CdI2-type silicon disulfide, +3% biaxial strain parallel to (0001); r2SCAN+D3(BJ); volume per atom 19 Å³ per atom; vs experiment: unstrained SiS2 (I-42d): volume = 21.34 Å³/atom (diffraction)
MoPt2-type VNi2; AM05; DOS near E_F (about ±0.2 eV) 0.868 states/eV per atom; average band velocity magnitude at E_F 3.453 10⁵ m/s